[SevenNet-0 (machine-learned potential)] YCaPS [No. 123], with the lattice vectors of CaYAsS: bulk modulus = 56 GPa
[GGA-PBEsol] Al2SbP [R3m]: bulk modulus = 66 GPa
[MACE-MPA-0 (machine-learned potential)] PbSi4C3Ge2 [No. 119] (remark: doubtful: it relaxed to a cell whose proportions differ from the given one's by over 8%): bulk modulus = 110 GPa
[SevenNet-0 (machine-learned potential)] Ni2PdMn [No. 139]: bulk modulus = 135 GPa
[MACE-MPA-0 (machine-learned potential)] TaLi2SbO6 [No. 146]: bulk modulus = 123 GPa
[PET-OMAD-S (machine-learned potential)] ReW2O9 [No. 164]: bulk modulus = 237 GPa
[GGA-PBEsol] WNbC [No. 156]: bulk modulus = 282 GPa
[MACE-MPA-0 (machine-learned potential)] ordered Ba0.5Sr0.5HfO3 [No. 225]: bulk modulus = 162 GPa
[GGA-PBE] ordered CdSe0.5Te0.5 [No. 156]: bulk modulus = 38 GPa
[vdW-DF-cx] NiCl2 [P-3m1]: bulk modulus = 32 GPa [lab value: NiCl2 (R-3m): bulk modulus = 25.3 GPa]
[PET-OMat-S (machine-learned potential)] PbSn2SeTe2 [No. 156]: bulk modulus = 29 GPa
[GGA-PBEsol] NiK2O2 [No. 139]: bulk modulus = 32 GPa
[DFT-LDA] rock-salt SnS [No. 225]: bulk modulus = 67 GPa [lab value: SnS (Pnma): bulk modulus = 38.68 GPa (polycrystal, 97% dense, ultrasonic speeds)]
[PET-OMat-S (machine-learned potential)] Ruddlesden-Popper ZrSr2O4 [No. 139], at 4 GPa: bulk modulus = 135 GPa
[GGA-PBE] ReGe2 [No. 139]: bulk modulus = 165 GPa
[GGA-PBEsol] ordered HgS0.75Se0.25 [No. 156]: bulk modulus = 57 GPa
[GFN1-xTB (tight binding)] Ni5Co3Si8 [No. 6]: bulk modulus = 119 GPa
[PBE+D3(BJ)] delta-SnAu: bulk modulus = 84 GPa
[AM05] ST12 Ge: bulk modulus = 57 GPa [lab value: bulk modulus = 76 GPa (Ge-III, st12, pressure derivative fixed at 5, compression)]
[DFT-LDA] CaGe2 [No. 139]: bulk modulus = 58 GPa
[SevenNet-l3i5 (machine-learned potential)] Ti2HfSiO8 [No. 10]: bulk modulus = 224 GPa
[SevenNet-l3i5 (machine-learned potential)] ordered NbNiGe0.5Si1.5 [No. 6] (remark: doubtful: it relaxed to a cell whose proportions differ from the given one's by over 8%): bulk modulus = 140 GPa
[GGA-PBE] Be5Zn [P6/mmm], on the lattice of Be5Sc: bulk modulus = 70 GPa
[PET-OMat-S (machine-learned potential)] NbCrNaS4 [No. 10]: bulk modulus = 41 GPa